* Fe7Ge (space group I4/mmm): DFT (PBEsol) density of states N(E) averaged over approximately E_F ± 0.2 eV 1.003 states/eV per atom, spin polarization ratio near the Fermi energy 2.13 %, largest on-site spin moment 2.339 Bohr magnetons
* monoclinic ordered GeTe0.5S1.5 (space group C2, no. 5), uniaxial ε_[010] = +1%, ε_⊥ = 0: DFT (PBEsol) strong-absorption onset (α = 10 μm⁻¹) 2.041 eV, R(589 nm) 33.70 %, refractive index at 589 nm 3.665, k at 589 nm 0.589, refractive index at 193 nm 1.938, k at 193 nm 1.915
* orthorhombic HfTiW2Si4 (space group Pmmm, no. 47): HSE06 hybrid DFT computed band gap 0.00 eV
* C50H48N6O2 (space group P-1): mBEEF (remark: doubtful) reciprocal of the direction-averaged inverse hole effective mass 3.581 m_e
* rhombohedral SrSiF (space group R-3m, no. 166): MS2 (remark: doubtful: it includes the strain energy of another functional's geometry) ΔH_f -2.07 eV atom⁻¹
* YTiNbIr2 (space group I-4m2): HSE06 hybrid DFT atomic volume 19.6 Å^3/atom
* hexagonal LaZnSi (space group P-6m2, no. 187): HSE06 hybrid DFT density of states N(E) averaged over approximately E_F ± 0.2 eV 0.513 states/eV per atom, Fermi-surface average of v_F 4.559 10⁵ m/s
* tetragonal Pd4Ag2AlZn (space group P4/mmm, no. 123): DFT (PBEsol) elastic modulus C33 191.3 GPa, elastic modulus C44 84.91 GPa, Hill-averaged Poisson ratio 0.340, isotropic aggregate V_P 4.769 km/s, aggregate shear-wave velocity V_S 2.349 km/s, elastic Debye temperature θ_D 320.8 K
* orthorhombic CaRhIn (space group Pnma, no. 62): DFT (PBEsol) density of states N(E) averaged over approximately E_F ± 0.4 eV 0.506 states/eV per atom, Hill shear modulus 25.98 GPa, VRH Young's modulus 70.25 GPa, Hill-averaged Poisson ratio 0.352, isotropic aggregate V_P 4.119 km/s, aggregate shear-wave velocity V_S 1.967 km/s
* cubic Rb2TaBr6 (space group Fm-3m, no. 225): r2SCAN meta-GGA theoretical density 4.632 g cm⁻³, average nearest-neighbor distance ⟨d_NN⟩ 2.829 Å, cell length a 10.60 Å, average of the 12 shortest interatomic distances from the Rb site 3.750 Å [experiment: a = 10.62 Å (single crystal, 296 K, single-crystal X-ray diffraction)]
* ZrGeO4 (space group R-3m), on the lattice of ZrTiO4: r2SCAN meta-GGA computed direct band gap 2.136 eV
* PbTiAs2O8 (space group C2/m): vdW-DF2 computed direct band gap 2.409 eV
* triclinic ordered Hf0.125Ti0.875O2 (space group P1, no. 1), uniaxial [001] strain of +1%: r2SCAN meta-GGA maximum distance from Ti to its first-shell neighbors 2.110 Å, average lateral strain -0.374 %
* tetragonal Ti2Bi (space group I4/mmm, no. 139), 2 GPa: r2SCAN meta-GGA atomic volume 20.0 Å^3/atom
* cubic Sc3GeN (space group Pm-3m, no. 221): r2SCAN+SOC density of states N(E) averaged over approximately E_F ± 0.2 eV 0.562 states/eV per atom
* orthorhombic CaMg2CdSe4 (space group Fmmm, no. 69): DFT (PBEsol) (remark: doubtful: it relaxed to a cell whose proportions differ from the given one's by over 8%) ΔH_f -1.22 eV atom⁻¹
* monoclinic LaAl4ScO9 (space group Cm, no. 8): BEEF-vdW (remark: doubtful) reciprocal of the direction-averaged inverse hole effective mass 3.808 m_e
* cubic CoPt7 (space group Fm-3m, no. 225), biaxially strained by +1% in the (001) plane: HISS (remark: doubtful) density of states N(E) averaged over approximately E_F ± 0.2 eV 0.431 states/eV per atom, E_strained − E_unstrained 2.996 meV/atom, mean in-plane stress σ_∥ (positive = tensile) 3.103 GPa
* rutile TaO2 (space group P42/mnm): HSE06 hybrid DFT atomic volume 11.7 Å^3/atom [experiment: TaO2 (I41/a): volume 11.31 Å³/atom (diffraction)]
* trigonal yttrium sesquiselenide (Y2Se3) (space group P-3m1, no. 164), [1-100], [0001] shear strain component = +0.75%: HISS computed band gap 2.15 eV
* trigonal Cd2Hg2SeTe3 (space group P3m1, no. 156): Stillinger-Weber (force field) Hill shear modulus 18.23 GPa, VRH Young's modulus 48.11 GPa, elastic modulus C11 70.55 GPa, elastic modulus C12 33.73 GPa, elastic modulus C13 29.76 GPa, elastic modulus C33 73.20 GPa
* PdSe2 (space group P21/c), -3% biaxial strain in the (010) plane, other dimensions held: optPBE-vdW E_strained − E_unstrained 14.26 meV/atom, mean in-plane stress σ_∥ (positive = tensile) -3.409 GPa
* orthorhombic Pt5NiGe3 (space group Amm2, no. 38): DFT (PBEsol) ΔH_f -0.39 eV atom⁻¹
* orthorhombic BeCdZnSe3 (space group Imm2, no. 44), uniaxial [010] strain of -3.6%: DFT (PBEsol) atomic volume 21.8 Å^3/atom